DFT results

Within HSE03, substitutional carbon on the nitrogen site (next to 1 Si) in ZnSiN$_{2}$ in #160 (1-in-14 replacement) is found to have a calculated widest gap near the Fermi level of 0.776 eV, a calculated gap between filled and empty levels of 0.000 eV, a net spin moment of the cell of 0.998 μB and a largest spin moment on one atom of 0.250 μB.

Within HSEsol, substitutional barium on the potassium site in KNiPS$_{4}$ in #136 (1-in-4 replacement) is found to have a calculated widest gap near the Fermi level of 1.429 eV, a calculated gap between filled and empty levels of 0.000 eV, a net spin moment of the cell of 1 μB and a largest spin moment on one atom of 0.474 μB.

Within PBE, Ga$_{5}$AlAs$_{6}$ in #156 is found to have a calculated widest gap near the Fermi level of 0.524 eV and a calculated gap between filled and empty levels of 0.524 eV.

Ta$_{3}$NbO$_{10}$ in #6 was studied in HSE06@PBE, where its calculated widest gap near the Fermi level equals 3.775 eV and its calculated gap between filled and empty levels equals 3.775 eV.

Within r2SCAN, a neutral Li interstitial in cubic Hf3N4 in I-43d (28-atom cell) is found to have a calculated widest gap near the Fermi level of 1.321 eV and a calculated gap between filled and empty levels of 0.000 eV. As measured, undoped Hf3N4 (I-43d) has a band gap of 1.8 eV (at an unstated temperature, by x-ray absorption and emission).

A neutral tin-site vacancy in SnGe$_{3}$SSe$_{3}$ in #160 (32-atom supercell) was studied in TPSS, where its calculated widest gap near the Fermi level equals 0.566 eV and its calculated gap between filled and empty levels equals 0.000 eV.

Within PBEsol, La substituting for Hf in HfTi2VO8 in P2 (1 in 4) is found to have a calculated widest gap near the Fermi level of 1.691 eV and a calculated gap between filled and empty levels of 0.058 eV.

Substitutional manganese on the zinc site in schafarzikite-type ZnSb$_{2}$O$_{4}$ (1-in-4 replacement) was studied in PBE0 (remark: doubtful), where its calculated widest gap near the Fermi level equals 3.164 eV.

Within PW91, substitutional sulfur on the nitrogen site in AlN in #225 (1-in-16 replacement) is found to have a calculated widest gap near the Fermi level of 3.234 eV and a calculated gap between filled and empty levels of 0.000 eV. In the lab, undoped AlN (2H, P63mc) shows a band gap of 6.2 eV (300 K).

Within HSE06@PBE, a neutral oxygen-site vacancy (site 2 of 4) in CdInAlO$_{4}$ in #160 (28-atom supercell) is found to have a calculated widest gap near the Fermi level of 1.417 eV and a calculated gap between filled and empty levels of 0.435 eV.

Zn4SO3 in P-43m was studied in PBE, where its calculated widest gap near the Fermi level equals 0.421 eV and its calculated gap between filled and empty levels equals 0.421 eV.

Substitutional tin on the germanium site (site 1 of 2) in Ge$_{3}$Si$_{7}$ in #5 (1-in-9 replacement) was studied in HSE06@PBE, where its calculated widest gap near the Fermi level equals 1.138 eV and its calculated gap between filled and empty levels equals 1.138 eV. Measurements on Si0.7Ge0.3 (alloy, amorphous) find an optical gap of 1.55 eV (film, hydrogenated (a-Si1-xGex:H), glow discharge).